Compound, Symmetry, Case, Method, Remark, Result, measured
BaSrMgAs2, Cmc21, -, GW (G₀W₀@r2SCAN), -, computed band gap E_g 1.7 eV, -
Y3Sb2S, P-3m1, -, HSE06, doubtful: it includes the strain energy of another functional's geometry, E_f -1.6 eV atom⁻¹, -
Ba3Ga2, C2/c, -, r2SCAN, -, computed band gap E_g 0.0 eV, -
Cs4AgI3, Cmmm, "Hg substitutional on Ag, 1 in every 4 substituted", r2SCAN, -, total spin magnetic moment of the cell 1 μB; maximum atom-resolved spin moment 0.305 μB, -
YPo, Fm-3m, -, rev-vdW-DF2, -, DOS within ~0.4 eV of E_F 0.644 states/eV per atom, -
Sc2AuAl3, R-3m, "Pd substitutional on Au, 1 in every 8 substituted", PBEsol, -, energy of substitution -0.5 eV, -
Co, P6/mmm, -, TASK, -, DOS within ~0.2 eV of E_F 0.684 states/eV per atom; average electron speed at the Fermi level 4.003 10⁵ m/s; degree of spin polarisation around E_F -66.54 %; maximum atom-resolved spin moment 1.823 μB, "Co (P63/mmc): ordered moment = 1.71 μB (powder, for Co)"
FePtPdNi5, P4/mmm, "Co substitutional on Ni (next to 4 Fe and 8 Ni), 1 in every 20 substituted", OFR2, -, DOS within ~0.4 eV of E_F 1.059 states/eV per atom; degree of spin polarisation around E_F -46.79 %; total spin magnetic moment of the cell 27.27 μB; maximum atom-resolved spin moment 2.906 μB, -
HfNb5C3N3, P3m1, "Pb substituting for Hf, 1 in 4", PBEsol, -, DOS within ~0.4 eV of E_F 0.342 states/eV per atom, -
MgCd2Sn2Se5, R3m, "(11-20) facet, d_slab = 4.1 Å", r2SCAN, doubtful: it includes the strain energy of another functional's geometry, surface energy per unit area 0.2 J/m2, -
ZnCN2, R-3m, "(11-20) facet, d_slab = 9.7 Å", HSE06, -, ⟨d_NN⟩ 1.438 Å; height difference between the highest and lowest nuclei in the film 8.320 Å; shortest nearest-neighbor distance 1.220 Å, -
PtCuAl, P-3m1, -, rev-vdW-DF2, -, DOS within ~0.2 eV of E_F 0.308 states/eV per atom, -
NbMoAl6, C2/m, -, optB88-vdW, -, DOS within ~0.4 eV of E_F 0.317 states/eV per atom; degree of spin polarisation around E_F 11.13 %; maximum atom-resolved spin moment 0.408 μB, -
MgZr5ScSn, Amm2, -, PBEsol, -, DOS within ~0.4 eV of E_F 1.019 states/eV per atom; G_Hill 43.11 GPa; Young's modulus (Voigt–Reuss–Hill average) 111.8 GPa; highest zone-center phonon frequency of the computed cell 267.8 cm⁻¹; alloy formation enthalpy from the P-6m2 parent compounds MgZr6Sn and MgSc6Sn 12.34 meV atom⁻¹; ν_H 0.297, -
Sc4SiSe3, I4/mmm, -, LDA, doubtful: it includes the strain energy of another functional's geometry, E_f -1.6 eV atom⁻¹, -
FePtNi2, P4/mmm, "neutral Pt vacancy defect, 32-atom supercell", r2SCAN+rVV10, -, DOS within ~0.4 eV of E_F 0.580 states/eV per atom; degree of spin polarisation around E_F -53.54 %; total spin magnetic moment of the cell 41.6 μB; maximum atom-resolved spin moment 3.381 μB, -
YScFe2CGe2, Cm, "neutral Y self-interstitial, 28-atom supercell", r2SCAN, -, maximum atomic displacement in the host lattice 2.985 Å, -
high-temperature BaSiO3, -, "(001) facet, d_slab = 6.2 Å", HSE06, -, conduction band minimum below the vacuum level 0.8 eV, -
ZrTiAg, -, "(100) film, thickness ≈ 9 Å, Cu substituted for the outermost Ag", r2SCAN, doubtful, workfunction 3.6 eV, -
ordered ZnSe0.25Te0.5S0.25, P1, -, PBEsol, -, lattice parameter along the a axis 4.092 Å; b lattice parameter 7.058 Å; c-axis lattice parameter 7.854 Å; mass per unit volume 5.374 g cm⁻³; ⟨d_NN⟩ 2.441 Å; average nearest-neighbor distance around Zn (CN = 4) 2.511 Å, -
ordered BaSe0.5Te0.5, R-3m, "Bi substitutional on Te, 1 in every 7 substituted", PBEsol, -, total spin magnetic moment of the cell 1 μB; maximum atom-resolved spin moment 0.493 μB, -
ordered Cd0.6Hg0.4Te, Cm, "As substitutional on Te (next to 4 Cd), 1 in every 15 substituted", HSE06, "doubtful: the run may have ended in a false, metastable or unconverged electronic or spin state", computed widest band gap in the vicinity of the Fermi level 0.717 eV, -
Ca2HfIr3, P63/mmc, "(10-10) facet, d_slab = 9.8 Å", vdW-DF-C09, doubtful: it includes the strain energy of another functional's geometry, surface energy per unit area 1.9 J/m2, -
ordered CdS0.875Se0.125, Pmm2, "neutral S vacancy defect (site 2 of 5), 32-atom supercell", WC, -, computed widest band gap in the vicinity of the Fermi level 1.390 eV; computed energy gap between occupied and unoccupied states 1.390 eV, -
LiZn2AlO4, I-42m, "neutral Li on the Al site, 40-site supercell, all Δμ = 0 relative to the elemental phases", r2SCAN, -, formation energy 7.9 eV, -
ordered W0.5Mo0.5S0.5Se1.5, P21/m, "sheet, 4 monolayers", r2SCAN+D3(BJ), -, VBM depth below vacuum 5.0 eV, -
HfTiS4, C2/m, -, PET-MAD-S 1.6+D3(BJ) (machine-learned potential), -, G_Hill 26.62 GPa; Young's modulus (Voigt–Reuss–Hill average) 65.88 GPa; ν_H 0.237, -
FeCoB, Ima2, -, r2SCAN, -, E_f -0.2 eV atom⁻¹, -
SrNb6Sn6, P6/mmm, "neutral Nb vacancy defect, 26-site supercell, all Δμ = 0 relative to the elemental phases", r2SCAN, -, formation energy 2.3 eV, -
SrPd2InSi, P4/nmm, "Ca substitutional on Sr, with 12.5% calcium", HSE06, -, DOS within ~0.4 eV of E_F 0.424 states/eV per atom, -
Ta2AlC, R3m, "(11-20) facet, d_slab = 6.1 Å", r2SCAN, -, ⟨d_NN⟩ 2.226 Å; height difference between the highest and lowest nuclei in the film 4.580 Å; shortest nearest-neighbor distance 2.027 Å, -
Ta2NbIn2Se6, R32, "(10-11) surface, 10.1 Å film", r2SCAN-L, -, DOS within ~0.2 eV of E_F 0.367 states/eV per atom, -